Computed values

Formula, Space group, measured, Functional, Result
monoclinic NpMgSr2O6, "P21/c, monoclinic", -, r2SCAN shifted to the HSE06 gap, real part of the refractive index for E ∥ b at 589 nm 1.99; refractive index at 589 nm at 15° to the c axis 1.99; RI at 589 nm (vibration direction 20° from a) 2.01
monoclinic UCuAc2S6, "C2/m, monoclinic", -, r2SCAN shifted to the HSE06 gap, refractive index at 589 nm at 10° to the c axis 2.01; principal refractive index at 589 nm approximately along b* 2.65; principal refractive index at 589 nm (axis close to the bc-plane normal) 3.43
orthorhombic HgNaCsSe2, "Cmme, orthorhombic", -, r2SCAN+rVV10 shifted to the HSE06 gap, real part of the refractive index for E ∥ a at 589 nm 2.13; real part of the refractive index for E ∥ b at 589 nm 2.44; refractive index n in the crystallographic c direction at λ = 589 nm 2.35
orthorhombic BeHI, "Cmc21, orthorhombic", -, r2SCAN+rVV10 shifted to the HSE06 gap, real part of the refractive index for E ∥ a at 589 nm 2.19; real part of the refractive index for E ∥ b at 589 nm 2.01; refractive index n in the crystallographic c direction at λ = 589 nm 1.91
Ba2Fe2O5, C2/c, -, r2SCAN+U shifted to the HSE06 gap, refractive index at 589 nm at 42° to the c axis 1.97; real part of the refractive index for E ∥ b at 589 nm 2.04; RI at 589 nm (vibration direction 41° from a) 2.08
β-InTlS2, -, "refractive index = 2.58 (at 1100 nm, in the basal plane, 300 K, reflection and transmission)", r2SCAN+rVV10 shifted to the HSE06 gap, principal refractive index at 589 nm (axis close to the bc-plane normal) 2.74; real part of the refractive index for E ∥ b at 589 nm 2.78; refractive index at 589 nm at 8° to the c axis 2.99
orthorhombic VAlSr2O5, "Ima2, orthorhombic", -, r2SCAN+U shifted to the HSE06 gap, real part of the refractive index for E ∥ a at 589 nm 1.83; real part of the refractive index for E ∥ b at 589 nm 1.99; refractive index n in the crystallographic c direction at λ = 589 nm 1.95
monoclinic TiYBO5, "C2/c, monoclinic", -, r2SCAN shifted to the HSE06 gap, "RI at 589 nm (vibration direction 6° from a) 2.11; real part of the refractive index for E ∥ b at 589 nm 2.14; refractive index (589 nm, nearly ⊥ ab plane) 2.18"
CaNiPd3O8, R-3m, -, r2SCAN+U shifted to the HSE06 gap, ordinary-ray index of refraction at a wavelength of 589 nm 2.68; refractive index n in the crystallographic c direction at λ = 589 nm 2.23
CsGaUBr6, P-31c, -, r2SCAN+U shifted to the HSE06 gap, ordinary-ray index of refraction at a wavelength of 589 nm 1.85; refractive index n in the crystallographic c direction at λ = 589 nm 1.77
monoclinic KHIBr, "Pm, monoclinic", -, r2SCAN shifted to the HSE06 gap with spin–orbit coupling, RI at 589 nm (vibration direction 31° from a) 1.62; real part of the refractive index for E ∥ b at 589 nm 1.63; refractive index at 589 nm at 41° to the c axis 1.96
orthorhombic Hf2CoCaN4, "Cmcm, orthorhombic", -, r2SCAN shifted to the HSE06 gap, real part of the refractive index for E ∥ a at 589 nm 3.27; real part of the refractive index for E ∥ b at 589 nm 3.04; refractive index n in the crystallographic c direction at λ = 589 nm 2.77
monoclinic C10H8F3NO3S, "P21, monoclinic", -, r2SCAN+rVV10 shifted to the HSE06 gap, real part of the refractive index for E ∥ b at 589 nm 1.67; RI at 589 nm (vibration direction 32° from a) 1.68; refractive index at 589 nm at 24° to the c axis 1.81
monoclinic VOF3, "P21/c, monoclinic", -, r2SCAN+rVV10 shifted to the HSE06 gap, refractive index at 589 nm at 42° to the c axis 1.68; RI at 589 nm (vibration direction 43° from a) 1.80; real part of the refractive index for E ∥ b at 589 nm 1.89
orthorhombic Ce2Na2Br7, "Imm2, orthorhombic", -, r2SCAN+U shifted to the HSE06 gap, real part of the refractive index for E ∥ a at 589 nm 1.79; real part of the refractive index for E ∥ b at 589 nm 1.99; refractive index n in the crystallographic c direction at λ = 589 nm 3.11
Cs2KTaTe4, I-42m, -, r2SCAN+rVV10 shifted to the HSE06 gap, ordinary-ray index of refraction at a wavelength of 589 nm 2.81; refractive index n in the crystallographic c direction at λ = 589 nm 2.63
monoclinic AlLa2P3, "C2/c, monoclinic", -, r2SCAN shifted to the HSE06 gap, RI at 589 nm (vibration direction 28° from a) 3.85; refractive index at 589 nm at 33° to the c axis 3.96; real part of the refractive index for E ∥ b at 589 nm 4.13
orthorhombic AlRbSiO4, "Pna21, orthorhombic", "refractive index = 1.53 (at 589 nm, in the basal plane), refractive index = 1.526 (at 589 nm, along c)", r2SCAN shifted to the HSE06 gap, real part of the refractive index for E ∥ a at 589 nm 1.55; real part of the refractive index for E ∥ b at 589 nm 1.54; refractive index n in the crystallographic c direction at λ = 589 nm 1.54
C4H10CaN8O6, P-1, -, r2SCAN+rVV10 shifted to the HSE06 gap, RI at 589 nm (vibration direction 29° from a) 1.51; refractive index at 589 nm at 49° to the c axis 1.80; refractive index at 589 nm at 45° to the c axis 2.17
trigonal U2HgI6, "P-31m, trigonal", -, r2SCAN+rVV10 shifted to the HSE06 gap, ordinary-ray index of refraction at a wavelength of 589 nm 2.22; refractive index n in the crystallographic c direction at λ = 589 nm 2.15
trigonal ThAgKCl6, "P-31c, trigonal", -, r2SCAN+rVV10 shifted to the HSE06 gap, ordinary-ray index of refraction at a wavelength of 589 nm 1.73; refractive index n in the crystallographic c direction at λ = 589 nm 1.71
triclinic C17H17FO2, "P-1, triclinic", -, r2SCAN+rVV10 shifted to the HSE06 gap, refractive index at 589 nm at 29° to the c axis 1.60; RI at 589 nm (vibration direction 29° from a) 1.80; n(589 nm) at 4° from the b axis 1.90
orthorhombic SnK4Te2Se2, "Pnma, orthorhombic", -, r2SCAN+rVV10 shifted to the HSE06 gap, real part of the refractive index for E ∥ a at 589 nm 2.40; real part of the refractive index for E ∥ b at 589 nm 2.24; refractive index n in the crystallographic c direction at λ = 589 nm 2.39
tetragonal Nb2PaSrO8, "I-4, tetragonal", -, r2SCAN shifted to the HSE06 gap, ordinary-ray index of refraction at a wavelength of 589 nm 2.19; refractive index n in the crystallographic c direction at λ = 589 nm 2.15